Simulation summary

According to HSE06, Mg substituting for Sr in Sr₂PdAg (P4/mmm) (1 of 16 replaced) has an average DOS within approximately ±0.4 eV of the Fermi level of 0.390 states/eV per atom.

At the vdW-DF-C09 level, In₂Ga₅GeP₂Sb₆ (P1) (small pair separation) (remark: doubtful: it includes the strain energy of another functional's geometry) shows a pair binding energy (negative = bound) of -0.134 eV.

At the PBEsol level, a neutral vacancy on the Pt sublattice in MgPt₂Pd₈ (P1̄) (33-atom supercell, referenced to the pure elements) shows an E_form of 1.59 eV.

At the SevenNet-0 (machine-learned potential) level, As substituting for Se (3-fold site) in Bi2Se3O10 (C2/c) (1 in 6) shows a substitution energy E_sub of -0.39 eV.

In experiments on Cu2V2O7 (Fdd2), the ordered moment is 0.93 μB (for Cu, neutron diffraction). At the WC level, Cu2V2O7 (Fdd2) (remark: not the ground state) shows a highest spin magnetic moment among all atomic sites of 0.568 μ_B.

At the r2SCAN+SOC level, a neutral vacancy on the Mg sublattice in SrMgZnGe₂ (I4̄m2) (25-atom host supercell) shows an average DOS within approximately ±0.4 eV of the Fermi level of 0.224 states/eV per atom.

According to HSE06, SrGaAlS₄ (P4/nbm) has a calculated bandgap of 3.72 eV.

According to PBEsol, Ti₂PdCu₂Zn₂ (R3̄m) has an atomic volume of 13.6 Å³ per atom.

At the PBEsol+D3(BJ) level, the (010) surface of Ga3AlBAs5 (Cm) (5.8 Å film) shows an ionisation energy of 5.07 eV.

At the PBEsol level, Fe₂IrRh₃Pt₃ (Cm) (remark: not the ground state) shows a magnetic moment per atom of 0.70 μB per atom.

At the r2SCAN level, Zr substituting for Ta in Mg₂TaN₃ (C2/m) (1 of 6 replaced) shows a calculated largest spacing between adjacent energy levels near the Fermi level of 1.697 eV and a calculated gap between the highest occupied and lowest unoccupied levels of 0.000 eV.

Experimentally, SrTiO3 (I4/mcm) has a volume of 11.84 Å³/atom (diffraction). At the rigid-ion Morse (force field) level, antiferrodistortive SrTiO₃ (remark: doubtful) shows an atomic volume of 12.1 Å³ per atom.

According to r2SCAN+SOC, a neutral vacancy on the Pd sublattice in Ti₆PdIn (Pm3̄) (32-atom host supercell) has an average DOS within approximately ±0.4 eV of the Fermi level of 1.231 states/eV per atom.

At the r2SCAN level, W₂Co₂Cu₃Ni (Fmmm) shows a calculated bandgap of 0.00 eV.

At the PBEsol level, a neutral Au-on-Cu antisite defect (13-fold site) in Au₄Cu₃ (I4/mmm) (supercell size: 35 atoms, chemical potential limit: Cu-rich) shows an E_form of 0.19 eV.

According to r2SCAN, B substituting for Ge (site 2 of 8) in Ge8S3SeTe4 (P1) (1 in 16) has a net magnetic moment of the simulation cell (spin only) of 1 μ_B and a highest spin magnetic moment among all atomic sites of 0.308 μ_B.

According to vdW-DF2, Au substituting for Ni (site 2 of 2) in Pt₂Ni₃Cu₅ (P6̄m2) (11.1% Au substitution) (remark: doubtful) has a near-E_F spin polarization of -1.80 %, a net magnetic moment of the simulation cell (spin only) of 0.162 μ_B and a highest spin magnetic moment among all atomic sites of 0.033 μ_B.

At the r2SCAN+SOC level, a neutral vacancy on the Be sublattice (12-fold site) in Be₁₇Hf₂ (R3̄m) (supercell size: 38 atoms, chemical potential limit: Be-rich) shows an E_form of 2.10 eV.

At the HSE06 level, TmH₃ (P6₃/mmc) shows an average DOS within approximately ±0.4 eV of the Fermi level of 0.013 states/eV per atom and a highest spin magnetic moment among all atomic sites of 1.954 μ_B.

According to r2SCAN+rVV10, a neutral Mn-on-Co antisite defect in TiMnCoSn (F4̄3m) (32-atom supercell, referenced to the pure elements) (remark: doubtful: the cells may be in different spin or electronic states, so their differences needn't come from the stated change) has an E_form of 0.62 eV.

According to LDA, the (110) surface of Sc2HfIn (P4/mmm) (9.2 Å film) (remark: doubtful: it includes the strain energy of another functional's geometry) has a specific surface energy of 1.49 J/m².

At the HSE06 level, the (001) face of AlNbO₄ (P2/c) (4.9 Å slab) shows an ionisation energy of 7.88 eV.

At the MACE-MPA-0 (machine-learned potential) level, La₅As₂P₂Sb (C2/m) shows an E_form of -1.50 eV/atom.

According to PBEsol0, CaPb₃Ge₂O₈ (C2) (remark: doubtful: the cell and its end members may not have kept one structure) has an E_mix (ref. Ca₂GeO₄ and Pb₂GeO₄, both Fddd) of -7.005 meV/atom.